Calculated properties

Ag3VTe4 in P-43m (+2% biaxial strain in the (110) plane) was studied in DFT-HSE06, where its calculated bandgap equals 1.31 eV.
orthorhombic LaScO₃ in Pnma (-1.2% uniaxial strain along [010]) was studied in r2SCAN+D3(BJ)-ATM, where its calculated bandgap equals 4.49 eV. In experiments on unstrained LaScO3 (Pnma), the band gap is 6.0 eV (onset of optical conductivity).
Within DFT-HSE06, InGa₂AlSb₂As₂ in Cm is found to have a calculated bandgap of 0.87 eV.
Mg3ZnTe4 in P-43m was studied in GLLB-SC, where its calculated bandgap equals 3.14 eV.
HfNbCN in P-6m2 was studied in DFT-HSE06, where its calculated bandgap equals 0.00 eV.
Within DFT (LDA), Cd₃Se₂Te in I-4m2 is found to have a calculated bandgap of 0.18 eV.
Ca₂RhPt₃ in R-3m was studied in r2SCAN+SOC, where its calculated bandgap equals 0.00 eV.
BeCdZn₂S₄ in Cm was studied in DD-RSH-CAM, where its calculated bandgap equals 3.81 eV.
LiAlSe₂ in P-4m2 was studied in r2SCAN50, where its calculated bandgap equals 5.98 eV. As measured, LiAlSe2 (Pna21) has a band gap of 3.6 eV (powder, optical band gap).
β-Ga₂O₃ in C2/m (+1% uniaxial strain along [010]) was studied in DFT-HSE06, where its calculated bandgap equals 4.16 eV. In experiments on unstrained Ga2O3 (C2/m), the band gap is 4.9 eV (direct).
Ga₃P₂As in I-4m2 (on the lattice of Al3P2As) was studied in AM05, where its calculated bandgap equals 1.23 eV.
Within optB88-vdW, Nb₂W₃Mo₄ in P-3m1 is found to have a calculated bandgap of 0.00 eV.